r2SCAN+rVV10 predicts that PtGeO4 [C2/m] has an elastic stiffness C44 of 115 GPa, an elastic stiffness C55 of 88.7 GPa, an elastic stiffness C66 of 62.6 GPa, an elastic stiffness C15 of -45.8 GPa, an elastic stiffness C25 of -37.7 GPa and an elastic stiffness C35 of -130 GPa.
r2SCAN predicts that barium chlorapatite (Ba5(PO4)3Cl) has a mean atomic volume of 17 Å³/atom. In the lab, it shows a volume of 16.68 Å³/atom (diffraction).
r2SCAN gives the Y-Cu compound Y3Cu11 [Immm] an unscreened Drude ħω_p of 4.19 eV, an unscreened plasma energy (minimum over polarisation directions) of 3.52 eV, an energy of the lowest plasmon mode of 12.43 eV, a quasi-static Q_LSPR (−ε_1/ε_2) at 633 nm of 0.57, a solar-weighted absorptance of an optically thick sample of 32 % and a VLT (10 nm film) of 31 %.
r2SCAN shifted to the HSE06 gap predicts that SrTeO4 [Pbcn] has a refractive index along the a axis at 589 nm of 1.77, a b-axis refractive index at 589 nm of 1.82 and a refractive index n_c at 589 nm of 1.80.
r2SCAN+rVV10 predicts that La8Bi5Te (lanthanum bismuth telluride) [I-4] has an average QTAIM atomic volume of La of 26.6 Å3, an average QTAIM atomic volume of Bi of 43.5 Å3 and an average QTAIM atomic volume of Te of 40.8 Å3.
r2SCAN predicts that MgRh2PdC (magnesium rhodium palladium carbide) [P4/mmm] has a V_zz at the Pd nucleus of 0.20 ×10²¹ V/m², a Pd quadrupolar asymmetry parameter η_Q of 0.00, an unsigned quadrupole coupling constant (QCC) of Pd of 3.13 MHz, a highest pure quadrupole resonance frequency of palladium of 0.938 MHz, a V_zz at the C nucleus of 1.87 ×10²¹ V/m² and a C quadrupolar asymmetry parameter η_Q of 0.00.
r2SCAN predicts that Sr3YSn12 [P4/mmm] has a mean Bader charge on strontium atoms of 1.28 e, a mean Bader charge on yttrium atoms of 1.56 e and a mean Bader charge on tin atoms of -0.45 e.
r2SCAN predicts that Zr3Rh5Si2 (zirconium rhodium silicide) [P4/mbm] has an average QTAIM atomic volume of Zr of 13.3 Å3, an average QTAIM atomic volume of Rh of 19.2 Å3 and an average QTAIM atomic volume of Si of 11.5 Å3.